DFT results

Q: What does PBE+U give for EuCuP2 (Pnma)?
A: The largest spin moment on one atom is 6.680 μB.

Task: estimate the GGA-PBEsol result for InS (Pnnm).
Answer: calculated band gap 0.82 eV
Measurements on InS (Pnnm) find a band gap of 1.9 eV (orthorhombic).

Q: What does GGA-PBE give for NbO4W (Cmmm) (6 GPa)?
A: The volume is 11.3 Å³/atom.

Task: estimate the GW (G0W0 from PBE) result for orthorhombic perovskite BaO3Ti (+2.4% biaxial strain parallel to (001), zero out-of-plane strain).
Answer: calculated band gap 3.88 eV
When unstrained BaO3Ti (P4mm) is measured, the band gap is 3.2 eV.

Q: What does SevenNet-l3i5+D3(BJ) (machine-learned potential) give for ZrF4 (P2/c)?
A: The volume is 12.5 Å³/atom.
Experimentally, ZrF4 (P42/m) has a volume of 12.04 Å³/atom (293 K, diffraction).

Q: What does PET-OMAD-S+D3(BJ) (machine-learned potential) give for In3GaAl2Sb6 (Cm) (+0.8% biaxial strain in the (100) plane)?
A: The volume is 30.9 Å³/atom.

Task: estimate the GGA-PBEsol result for a sheet of GeBi2Te4 (remark: doubtful).
Answer: ionization potential 4.62 eV

Q: What does MACE-MPA-0 (machine-learned potential) give for Ge6Mo5Pb (P3m1) (remark: without LO-TO splitting)?
A: The highest zone-center phonon is 199 cm-1.